- KH2PO3S (Cm): r2SCAN length of lattice vector a 6.492 Å, unit-cell parameter b 6.291 Å, unit cell dimension c 5.894 Å [expt.: a = 6.549, b = 6.317, c = 5.894 Å (293 K, X-ray diffraction, on the paper's own axes)]
- NiAs-type manganese monotelluride: PBE (remark: not the ground state) length of lattice vector a 4.223 Å, unit cell dimension c 5.912 Å, ρ 6.639 g/cm^3, mean distance to the closest neighbouring atom 2.851 Å, minimum interatomic distance 2.851 Å [expt.: a = 4.146, c = 6.709 Å (NiAs type (B8), X-ray diffraction), density = 6 g/cm³ (hexagonal, 298 K)]
- cubic cadmium(II) selenide (F-43m, No. 216): PBEsol length of lattice vector a 6.073 Å [expt.: a = 6.05 Å (β (cubic))]
- VTiO$_4$ (Pc, No. 7): PBE length of lattice vector a 5.494 Å, unit-cell parameter b 4.607 Å, unit cell dimension c 5.454 Å
- Zr$_2$HfN$_3$ (I4/mmm, No. 139): PBEsol length of lattice vector a 3.206 Å, unit cell dimension c 13.60 Å
- HgZnS$_2$ (Cm, No. 8): PBE length of lattice vector a 6.987 Å, unit-cell parameter b 12.12 Å, unit cell dimension c 6.610 Å
- AlCo$_4$CuSe$_8$ (F-43m, No. 216), As replacing Se (next to 3 Co and 1 Cu), 12.5% As substitution: PBE length of lattice vector a 10.13 Å, average distance from the dopant site to its 4 nearest neighbors 2.383 Å, volumetric strain based on volume per atom -0.489 %
- β-NaFeO2-type zinc germanium dinitride: PBEsol length of lattice vector a 5.444 Å, unit-cell parameter b 6.409 Å, unit cell dimension c 5.187 Å, ρ 6.094 g/cm^3, mean distance to the closest neighbouring atom 1.899 Å, minimum interatomic distance 1.857 Å [expt.: a = 5.45 Å (powder, neutron diffraction, on the paper's own axes)]
- Ni$_2$PtIrSi$_4$ (Pm, No. 6), Ge replacing Si (next to 2 Ir, 3 Ni and 1 Pt), 6.25% Ge substitution: PBEsol length of lattice vector a 5.262 Å, unit-cell parameter b 3.438 Å, unit cell dimension c 5.909 Å, average distance from the dopant site to its 6 nearest neighbors 2.454 Å, volumetric strain based on volume per atom 0.634 %
- Al$_3$InO$_6$ (R3, No. 146), Si replacing Al (site 1 of 3), 1-in-12 replacement: PBE length of lattice vector a 5.009 Å, unit cell dimension c 13.49 Å, average distance from the dopant site to its 6 nearest neighbors 1.830 Å, volumetric strain based on volume per atom 0.404 %
- Zn$_5$MgO$_6$ (P3m1, No. 156), N replacing O (site 5 of 6), 16.7% N substitution: PBEsol length of lattice vector a 3.218 Å, unit cell dimension c 15.80 Å, average distance from the dopant site to its 4 nearest neighbors 1.963 Å, volumetric strain based on volume per atom -0.426 %
- NaCl-type stannous sulfide: PBEsol length of lattice vector a 5.738 Å, ρ 5.301 g/cm^3, mean distance to the closest neighbouring atom 2.869 Å, average distance d$_{avg}$ from S to the 6 nearest atoms 2.869 Å [expt.: a = 5.8 Å (NaCl type, 298 K); SnS (Pnma): density = 5.27 g/cm³]
- Sn$_3$Si$_{15}$Ge$_{16}$Sb$_2$ (R3m, No. 160), pair in the far arrangement: PBE length of lattice vector a 12.24 Å, unit cell dimension c 19.74 Å, shortest Sb···Sb pair distance d$_{min}$ 6.509 Å
- 2H-tantalum disulphide: PBE+D3(BJ) length of lattice vector a 3.301 Å, unit cell dimension c 12.04 Å, ρ 7.162 g/cm^3, mean distance to the closest neighbouring atom 2.467 Å, mean layer spacing 6.021 Å [expt.: a = 3.315 Å (2H), density = 6.86 g/cm³ (hexagonal)]
- Al$_3$NPSb (Cm, No. 8): r2SCAN length of lattice vector a 12.57 Å, unit-cell parameter b 3.702 Å, unit cell dimension c 5.266 Å
- Zr3C2N (P-31m): PBEsol length of lattice vector a 5.619 Å, unit cell dimension c 5.449 Å, ρ 6.947 g/cm^3, mean distance to the closest neighbouring atom 2.309 Å, minimum interatomic distance 2.301 Å
- InGaAs2 (R3m): PBE length of lattice vector a 4.221 Å, unit cell dimension c 41.46 Å
- nickel(II) chromite (I4$_1$/amd, No. 141), Sb replacing Ni, 1-in-4 replacement: PBEsol length of lattice vector a 5.949 Å, unit cell dimension c 8.237 Å, average distance from the dopant site to its 4 nearest neighbors 2.105 Å, volumetric strain based on volume per atom 5.107 %
- boron monoarsenide (I-4m2, No. 119), C replacing B, doped with 6.25% carbon and biaxially strained by -0.8% in the (001) plane: PBE length of lattice vector a 3.381 Å, unit cell dimension c 4.823 Å, average distance from the dopant site to its 4 nearest neighbors 2.074 Å, volumetric strain based on volume per atom -0.220 %
- NbSbO$_5$ (Cc, No. 9): PBE length of lattice vector a 13.08 Å, unit-cell parameter b 4.882 Å, unit cell dimension c 5.509 Å
- γ-indium(II) selenide (R3m, No. 160): PBE+D3(BJ) length of lattice vector a 4.021 Å, unit cell dimension c 24.96 Å [expt.: a = 4 Å (rhombohedral, X-ray diffraction)]
- ZnCdTe2 (P-4m2), B substituting for Zn, 1 in 8: LDA length of lattice vector a 4.351 Å, unit cell dimension c 6.239 Å, average distance from the dopant site to its 4 nearest neighbors 2.344 Å, volumetric strain based on volume per atom -1.629 %
- SnGe$_2$SiO$_8$ (Imm2, No. 44), Sb replacing Ge (site 1 of 2), 1-in-6 replacement: r2SCAN length of lattice vector a 6.312 Å, unit-cell parameter b 6.413 Å, unit cell dimension c 5.917 Å, average distance from the dopant site to its 6 nearest neighbors 2.038 Å, volumetric strain based on volume per atom 3.543 %
- NiPtGe (Pmmn, No. 59), Cu replacing Ni, 25% Cu substitution: PBEsol length of lattice vector a 2.798 Å, unit-cell parameter b 3.754 Å, unit cell dimension c 7.898 Å, average distance from the dopant site to its 13 nearest neighbors 2.666 Å, volumetric strain based on volume per atom 1.172 %
- Al$_2$NiCo (P4/mmm, No. 123): PBE length of lattice vector a 2.892 Å, unit cell dimension c 5.689 Å, ρ 5.987 g/cm^3, mean distance to the closest neighbouring atom 2.484 Å, minimum interatomic distance 2.476 Å
- Li$_2$SbNbO$_6$ (R-3, No. 148): PBEsol length of lattice vector a 5.151 Å, unit cell dimension c 13.75 Å
- iridium(IV) oxide (P4$_2$/mnm, No. 136), Sb replacing Ir, 1-in-8 replacement: PBE length of lattice vector a 4.574 Å, unit cell dimension c 3.196 Å, average distance from the dopant site to its 6 nearest neighbors 2.025 Å, volumetric strain based on volume per atom 1.694 %
- ZnMgSe$_2$ (P3m1, No. 156): PBEsol length of lattice vector a 4.086 Å, unit cell dimension c 6.710 Å
- Mg3AsSb (Pmm2): PBE length of lattice vector a 4.418 Å, unit-cell parameter b 4.642 Å, unit cell dimension c 6.575 Å
- Ni$_5$Co$_4$Fe$_3$ (Pm, No. 6): PBEsol length of lattice vector a 4.922 Å, unit-cell parameter b 3.488 Å, unit cell dimension c 7.776 Å, angle β between the conventional lattice vectors a and c 108.4 degrees
- HgZnSeTe (R3m): PBE length of lattice vector a 4.368 Å, unit cell dimension c 21.71 Å, ρ 6.562 g/cm^3, mean distance to the closest neighbouring atom 2.640 Å, minimum interatomic distance 2.610 Å
- AlIn$_2$As$_2$Sb (P3m1, No. 156), Te replacing Sb, 1-in-4 replacement: PBEsol length of lattice vector a 4.326 Å, unit cell dimension c 10.62 Å, average distance from the dopant site to its 4 nearest neighbors 2.876 Å, volumetric strain based on volume per atom 1.038 %